Simulation summary

CaMn2P2(11-20) surface (space group P-3m1), 7.5 Å thick | PBEsol | workfunction: 3.72 eV
HfTi2N2O (space group I4mm) | PBE | D(E) averaged from about 0.2 eV below to about 0.2 eV above EF: 0.464 states/eV per atom
B2 IrAl, Al-site Ge, with 3.12% germanium | PBEsol (remark: doubtful) | D(E) averaged from about 0.4 eV below to about 0.4 eV above EF: 0.292 states/eV per atom
Ti2CrN3 (space group Immm) | PW91 | D(E) averaged from about 0.2 eV below to about 0.2 eV above EF: 0.371 states/eV per atom | spin polarisation in the vicinity of the Fermi level: -14.69 % | maximum local spin moment: 2.215 μ_B
ZrWS2 (space group Pmm2), neutral Zr-on-W antisite, 32-atom supercell, referenced to the pure elements | PBE | E_form: -3.44 eV
MoSi2-type Au2Al(110) surface, 7.0 Å thick | LDA | mean distance to the closest neighbouring atom: 2.709 angstrom | slab thickness between the outermost nuclei: 4.712 angstrom | minimum distance between any two atoms: 2.706 angstrom
Hf3Ti3Cr2N8 (space group Immm) | PET-OMat-S (machine-learned potential) | volume per atom: 10.4 Å³/atom
C (carbon) (space group R-3m), two-dimensional structure, 4 ML | rev-vdW-DF2 (remark: doubtful) | workfunction: 4.44 eV; vs expt.: C (graphene, P63/mmc): work function 4.6 eV (monolayer)
Li4BaNaSi2 (space group Pmm2), Li-site Ga (site 2 of 2), with 6.25% gallium | PBE | cell length a: 4.517 angstrom | unit-cell edge length b: 6.397 angstrom | c-axis lattice parameter: 6.326 angstrom | ⟨d⟩ from the doped site to its 6 NNs: 2.648 angstrom | per-atom volume change ΔV/V0: -0.662 %
Mg2Zn3Te5(010) surface (space group R3m), 8.7 Å thick | PET-OMat-S (machine-learned potential) | surface energy per unit area: 0.23 J/m²
Na2Te (disodium telluride) (space group Fm-3m), (110) facet, 10.2 Å thick | HSE06@PBE | computed minimum direct energy gap: 2.862 eV
CaMg14Mn (space group Amm2), neutral interstitial C atom, 32-atom supercell, referenced to the pure elements | PET-OMat-S (machine-learned potential) | E_form: 0.55 eV